DFT results

## ordered Sc<sub>0.2</sub>In<sub>0.6</sub>Al<sub>0.2</sub>N in R3m, No. 160
HSE results
computed VBM–CBM gap: 1.48 eV

## C18H8N4Se2 in C2/m, at 1 GPa
TASK results
computed VBM–CBM gap: 0.00 eV

## Mo3Ru3AgAl in Pmm2, +4.5% shear strain between [010] and [001]
r2SCAN+rVV10 results
computed VBM–CBM gap: 0.00 eV

## Ga<sub>2</sub>In<sub>5</sub>As<sub>2</sub>Sb<sub>5</sub> in R3m, No. 160, at 1 GPa
r²SCAN results
computed VBM–CBM gap: 0.00 eV

## Sc<sub>6</sub>Zn<sub>6</sub>SnGe<sub>2</sub> in C2/m, No. 12
vdW-DF-cx results
computed VBM–CBM gap: 0.00 eV

## Cs<sub>2</sub>InF<sub>5</sub> in P4/mmm, No. 123, +0.75% equibiaxial strain in (001)
RS-DDH results
computed VBM–CBM gap: 9.83 eV

## PbGeSi in P-3m1, No. 164, same cell size and shape as SnGeSi
HSE results
computed VBM–CBM gap: 0.00 eV

## CrIr<sub>3</sub>Ru<sub>2</sub> in Amm2, No. 38
vdW-DF-cx results
computed VBM–CBM gap: 0.00 eV

## murdochite-type Mg<sub>6</sub>MnO<sub>8</sub>, under uniaxial strain of +1% in the [001] direction
HSE results
computed VBM–CBM gap: 4.14 eV

## Na2BePbP2 in P3m1
HSE results
computed VBM–CBM gap: 0.87 eV

## Pt<sub>7</sub>Sb in Fm-3m, No. 225
rSCAN results
computed VBM–CBM gap: 0.00 eV

## hcp magnesium metal, (0001) in-plane biaxial strain of +3%, no out-of-plane cell relaxation
TPSS results
computed VBM–CBM gap: 0.00 eV
observed: unstrained Mg (P63/mmc): band gap 0 eV (a metal, no gap)